DFT results

Cl1 Na1 [I4/mmm] | DFT (PBEsol) | V/N 22 Å³ per atom; vs observed: Cl1 Na1 (Fm-3m): volume 22.43 Å³/atom (298 K, diffraction)
monoclinic ZrO$_2$ [P2$_1$/c] | PET-MAD-S 1.6 (machine-learned potential) | V/N 12 Å³ per atom; vs observed: volume 11.72 Å³/atom (diffraction)
Hg4 Se5 Zn1 [R3m] | Stillinger-Weber (force field) | V/N 27 Å³ per atom
Cs1 O1 Rb1 [F$\bar{4}$3m] | DFT (PBEsol) | V/N 27 Å³ per atom
Ag1 Co1 Ir1 [Imm2] | DFT (PBEsol) | V/N 14 Å³ per atom
hexagonal diamond Sn [P63/mmc] | DFT (PBE) | V/N 37 Å³ per atom; vs observed: Sn (I41/amd): volume 27.06 Å³/atom (298 K, diffraction)
hexagonal WSi$_2$ | DFT (PBEsol) | V/N 13 Å³ per atom; vs observed: WSi2 (I4/mmm): volume 13.48 Å³/atom (diffraction)
Bi2 In2 Ni3 [C2/m] | DFT (PBEsol) | V/N 19 Å³ per atom